DFT results

1. calcium hafnium nitride CaHfN2 (space group I41/amd): PET-OMAD-S (machine-learned potential) formation energy -1.6 eV per atom
2. Y4SeO2 (space group R-3m), +1% biaxial strain in the (11-20) plane: optB88-vdW calculated band gap 0.0 eV
3. In2S2Te (space group R3m): r²SCAN+D3(BJ) volume 25 Å³ per atom
4. Cd7MgS5Se3 (space group P3m1): SevenNet-0 (machine-learned potential) formation energy -0.7 eV per atom
5. Y3Te2Se2 (space group C2/m): PET-OMat-S (machine-learned potential) bulk modulus 43 GPa
6. titanium ruthenium nickel silicide Ti2RuNi2Si5 (space group I4mm), I4mm order with 69% unlike pairs: HSEsol density of states within about 0.4 eV of the Fermi level 0.333 states/eV per atom
7. WNi4Al intermetallic (space group F-43m): DFT (PBEsol) volume 12 Å³ per atom
8. GaNiGe2O6 (space group R3): CHGNet 0.3.0 (machine-learned potential) elastic constant C44 37.02 GPa, Poisson's ratio (Hill average) 0.355, longitudinal speed of sound in a polycrystal 6.033 km/s, transverse speed of sound in a polycrystal 2.857 km/s, elastic Debye temperature 437.6 K
9. SnSb2O6 (space group C2/c): hybrid DFT (HSE06) calculated band gap 0.3 eV
10. gallium aluminum nitride GaAlN2 (space group P-3m1): SCAN+rVV10 calculated smallest direct gap 2.666 eV
11. YRhH6 (space group R-3m): PET-OMat-S (machine-learned potential) bulk modulus 65 GPa
12. perovskite VSrO3, +1% uniaxial strain along [110]: DFT (PBEsol) volume 11 Å³ per atom [measured: unstrained VSrO3 (Pm-3m): volume = 11.35 Å³/atom (diffraction)]
13. hexasodium disilicate (space group P2/c), -1% biaxial strain in the (001) plane: hybrid DFT (HSE06) calculated band gap 5.0 eV
14. Bi2Si3O9 (space group P63/m), +2.4% uniaxial strain along [1-100], other dimensions held: M11 calculated smallest direct gap 10.70 eV
15. MnFeCo6 intermetallic (space group Cmmm): MEAM (force field) shear modulus (Hill average) 72.61 GPa, Young's modulus (Hill average) 193.5 GPa, Poisson's ratio (Hill average) 0.333, longitudinal speed of sound in a polycrystal 5.811 km/s, transverse speed of sound in a polycrystal 2.911 km/s, elastic Debye temperature 433.9 K
16. Si6CSn4Ge (space group P1), at 2 GPa: DFT (PBEsol) volume 22 Å³ per atom
17. LaSc6GaN8 (space group C2/m): DFT (r2SCAN) formation energy -1.7 eV per atom
18. AlGa3BAs5 (space group R3m): DFT (PBEsol) (remark: doubtful: the gap is so narrow that the bands may be crossed or inverted) calculated smallest direct gap 0.058 eV
19. Nb2SSeTe2 (space group P3m1): revTPSS (remark: doubtful: it includes the strain energy of another functional's geometry) formation energy -0.7 eV per atom
20. Pb3CdS3Se (space group R3m): DFT (r2SCAN) mean electron effective mass 0.27 electron masses
21. AuZn2Pd intermetallic (space group P4/mmm): PET-MAD-S 1.6 (machine-learned potential) (remark: doubtful: it relaxed to a cell whose proportions differ from the given one's by over 8%) shear modulus (Hill average) 21.25 GPa, Young's modulus (Hill average) 60.28 GPa, elastic constant C11 128.2 GPa, elastic constant C12 127.6 GPa, elastic constant C13 107.0 GPa, elastic constant C33 164.5 GPa
22. Ru2NiCuAl2 intermetallic (space group P4mm), -1% uniaxial strain along [100]: DFT (PBEsol) density of states within about 0.4 eV of the Fermi level 0.850 states/eV per atom, energy relative to the unstrained cell 0.535 meV/atom, uniaxial stress, positive in tension -1.459 GPa
23. strontium magnesium tin selenide SrMgSn2Se4 (space group Cmmm), +1.5% biaxial strain in the (100) plane: DFT (r2SCAN) longest distance from Sn to its first shell of neighbours 3.025 Å, strain normal to the (100) plane -1.063 %
24. Be2STe (space group Pmc21): DFT (PBEsol) (remark: without LO-TO splitting) highest zone-center phonon frequency 580 cm⁻¹
25. CdSrS2O8 (space group R-3): DFT (r2SCAN) (remark: doubtful) hole mass (harmonic mean over directions) 3.120 m_e
26. Ni4Cu5Ru3 intermetallic (space group P3m1): DFT (PBEsol) volume 12 Å³ per atom
27. W3RuC2N2 (space group P3m1): PET-OMat-S (machine-learned potential) lowest optical phonon at the zone centre (negative if imaginary) -72.09 cm⁻¹
28. CaRu2BGe2 (space group P4/mmm): LAK density of states within about 0.2 eV of the Fermi level 0.341 states/eV per atom
29. Ta2Y3N5O2 (space group I4/mmm), at 15 GPa: LC-ωPBE calculated band gap 6.6 eV
30. iron nickel sulfide FeNi3S4 (space group P-43m): DFT (r2SCAN) (remark: doubtful) bulk modulus 56 GPa
31. ZrSeTe (space group P63mc): r²SCAN+D3(BJ) density of states within about 0.2 eV of the Fermi level 0.140 states/eV per atom
32. rhombohedral chromium sesquiselenide (space group R-3), -3% biaxial strain in the (0001) plane: DFT (PBEsol) net magnetic moment 1.2 μB per atom